First-principles data

With r²SCAN, we obtain for LiBa3SrB3N6 in R-3m, no. 166 a volume of 17 Å³/atom.

With MEAM (force field), we obtain for CoPt4 in R-3m, no. 166 a volume of 15 Å³/atom.

With SevenNet-0 (machine-learned potential), we obtain for TaCrB4 in P6/mmm, no. 191 a volume of 8 Å³/atom.

With rMS-RPBEl, we obtain for Sc3Sn in Pm-3m a volume of 23 Å³/atom.

With r²SCAN+SOC, we obtain for LiPtPd2 in Cmmm, no. 65 a volume of 14 Å³/atom.

Calculations on ordered SnTe0.25S1.75 in P3m1, no. 156 with rVV10 yield a volume of 25 Å³/atom.

With r²SCAN, we obtain for CrNiP in Pnma, no. 62 (remark: not the ground state; doubtful) a volume of 12 Å³/atom.

Calculations on Sc3Ti3FeBi2 in P-62m, no. 189 with PET-OMat-S (machine-learned potential) yield a volume of 21 Å³/atom.

Calculations on PtPdNi2SiGe3 in Pm with r²SCAN yield a volume of 14 Å³/atom.

Calculations on K3Na3As2PH3 in R3, no. 146 with GGA-PBEsol yield a volume of 23 Å³/atom.

Calculations on Ta3Au2 in I4/mmm with EAM (force field) (remark: doubtful: it relaxed to a cell whose proportions differ from the given one's by over 8%) yield a volume of 18 Å³/atom.

With r²SCAN0, we obtain for Zr8PdPt7Sn2Ge2Si4 in Cm, no. 8 a volume of 19 Å³/atom.

Calculations on WCoPt2 in I4/mmm, no. 139 with EAM (force field) yield a volume of 15 Å³/atom.

With r²SCAN+rVV10, we obtain for ordered La2FeAl0.5Ga0.5C in I4/mmm, no. 139 a volume of 22 Å³/atom.

Calculations on NbSi in P213, no. 198 with GGA-PBEsol yield a volume of 16 Å³/atom.

With SevenNet-0 (machine-learned potential), we obtain for chalcopyrite AISe a volume of 29 Å³/atom. Experimentally, it has a volume of 27.27 Å³/atom (diffraction).

Calculations on ilmenite-type CuVO3 in R-3, no. 148 with r²SCAN yield a volume of 10 Å³/atom.

Calculations on Ag2Al in C2/c with r²SCAN yield a volume of 16 Å³/atom.

Calculations on Sr4Ag in Fmmm, no. 69 with PET-OMat-S (machine-learned potential) yield a volume of 44 Å³/atom.

Calculations on rock-salt InAs in Fm-3m with r²SCAN yield a volume of 23 Å³/atom. As measured, InAs (F-43m) has a volume of 27.79 Å³/atom (diffraction).

Calculations on Mg6Pd2Zn in P-3m1 with GGA-PBEsol yield a volume of 18 Å³/atom.

Calculations on PdAu5Cu8 in Cmmm, no. 65 with SevenNet-0 (machine-learned potential) yield a volume of 14 Å³/atom.

Calculations on ordered Zr0.5Ti0.5O2 in Pmc21, no. 26 with r²SCAN yield a volume of 13 Å³/atom.

Calculations on CsRb2Ag3AsP in R3m, no. 160 with GGA-PBEsol yield a volume of 29 Å³/atom.

With GGA-PBEsol, we obtain for CaCuBi in P-62m, no. 189 a volume of 23 Å³/atom.

With r²SCAN+D3(BJ), we obtain for AuGaBrI3 in P1 a volume of 37 Å³/atom.

Calculations on NbRu4CuAl4 in Amm2, no. 38 with GGA-PBEsol yield a volume of 14 Å³/atom.

With HSE, we obtain for Sr2Sb2O2Te3 in C2/m, no. 12 a volume of 28 Å³/atom.

Calculations on K2Cd2STe2 in C2/m, no. 12 with SevenNet-l3i5 (machine-learned potential) yield a volume of 35 Å³/atom.

With HSE, we obtain for RbMgSbBr6 in P312, no. 149 a volume of 38 Å³/atom.

Calculations on Ni2InSn3 in Pn-3m, no. 224 with r²SCAN yield a volume of 20 Å³/atom.

With GGA-PBEsol, we obtain for LaZn3Si in I4mm, no. 107 a volume of 18 Å³/atom.